{"compound": "zinc-blende InP", "space_group": "F-43m, #216", "method": "SCAN", "calculated bandgap [eV]": 1.01, "experimental value": "band gap = 1.34 eV (zincblende, 298 K, direct)"}
{"compound": "tungsten molybdenum sulfide W2MoS6", "space_group": "Cm, #8", "method": "PBE+D3(BJ)", "unit cell dimension a [Å]": 16.40, "b lattice parameter [Å]": 3.156, "cell length c [Å]": 6.296, "density [g/cm^3]": 6.982, "mean nearest-neighbor separation [Å]": 2.403, "conventional unit cell angle β [°]": 106.8}
{"compound": "NiAs-type CrSb", "space_group": "P63/mmc", "system": "(10-10) surface, 13.9 Å film", "method": "DFT-PBEsol", "calculated bandgap [eV]": 0.00, "experimental value": "bulk CrSb (P63/mmc): band gap = 0 eV (a metal, no gap)"}
{"compound": "LiY3S3Te2", "space_group": "P-62m, #189", "method": "DFT-PBE", "volume per atom [Å³/atom]": 38.9}
{"compound": "calcium chloride CaCl2", "space_group": "Fm-3m, #225", "system": "(111)-oriented surface, t_film = 7.6 Å", "method": "DFT-PBEsol", "E_vac − E_CBM [eV]": 2.11}
{"compound": "NiCuAl2 intermetallic", "space_group": "P4/mmm, #123", "system": "neutral antisite Al on the Ni sublattice (AlNi), 32-atom cell, chemical potentials of the pure elements", "method": "MACE-MPA-0 (machine-learned potential)", "formation energy [eV]": 2.31}
{"compound": "SnBiSbTe4", "space_group": "R3m, #160", "system": "two-dimensional crystal, 2 layers thick", "method": "DFT (LDA)", "E_vac − E_CBM [eV]": 4.63}
{"compound": "ZnWO4", "space_group": "P2/c", "method": "DFT-PBEsol", "unit cell dimension a [Å]": 4.671, "b lattice parameter [Å]": 5.717, "cell length c [Å]": 4.927, "density [g/cm^3]": 7.905, "mean nearest-neighbor separation [Å]": 1.881, "conventional unit cell angle β [°]": 90.61, "experimental value": "a = 4.689 Å (single crystal, 293 K, single-crystal X-ray diffraction, on the paper's own axes), density = 7.872 g/cm³ (sanmartinite (wolframite type), 298 K, X-ray density, X-ray diffraction)"}